{"compound": "Al4Cu4Ga4Gd", "space_group": "I4/mmm", "method": "PBE+U", "total magnetic moment per atom [Bohr magnetons per atom]": 0.0}
{"compound": "GaIn2P3", "space_group": "P3m1", "method": "GGA-PBEsol", "cell volume per atom [A^3/atom]": 24}
{"compound": "Al3CoCu2", "space_group": "P4mm", "system": "at 1.5 gigapascals", "method": "GGA-PBE", "cell volume per atom [A^3/atom]": 13}
{"compound": "cubic HfO3Sr", "space_group": "Pm-3m", "method": "HSE", "calculated minimum vertical band gap [eV]": 5.676, "measured": "HfO3Sr (Pnma): band gap 6.1 eV (film, spectroscopic ellipsometry)"}
{"compound": "AlAs4In5P2", "space_group": "Cm", "method": "PET-OMAD-S+D3(BJ) (machine-learned potential)", "lowest optical phonon frequency at Γ (imaginary shown as negative) [1/cm]": 35.58}
{"compound": "zinc-blende GaSb", "method": "GGA-PBEsol", "incompressibility [GPa]": 50, "measured": "bulk modulus 56 GPa (zincblende)"}
{"compound": "BaSrFeBiO6", "space_group": "F-43m", "system": "at 2 GPa", "method": "HSE", "remark": "not the ground state", "calculated bandgap energy [eV]": 0.0}
{"compound": "ordered Sc0.5In0.25Al0.25N", "space_group": "P3m1", "method": "PET-OMat-S (machine-learned potential)", "remark": "without LO-TO splitting", "ω_max(Γ) [1/cm]": 707}
{"compound": "CuH3Sr", "space_group": "Pm-3m", "method": "GGA-PBEsol", "lowest optical phonon frequency at Γ (imaginary shown as negative) [1/cm]": 119.7}
{"compound": "ordered Ga0.5In0.5Sb", "space_group": "P3m1", "method": "GGA-PBE", "formation enthalpy [eV per atom]": -0.1}
{"compound": "cubic SrSnO3", "space_group": "Pm-3m", "method": "GGA-PBEsol", "ρ [g/cm3]": 6.332, "average nearest-neighbour interatomic distance [Å]": 2.196, "cell parameter a [Å]": 4.055, "mean distance between the strontium site and the 12 closest atoms [Å]": 2.868, "measured": "SrSnO3 (orthorhombic, Pnma): density 6.56 g/cm³ (powder, X-ray density)"}
{"compound": "NbO9Ru2Sr3", "space_group": "Cmmm", "system": "-1% (001) biaxial strain", "method": "revPBE", "total magnetic moment per atom [Bohr magnetons per atom]": 0.2}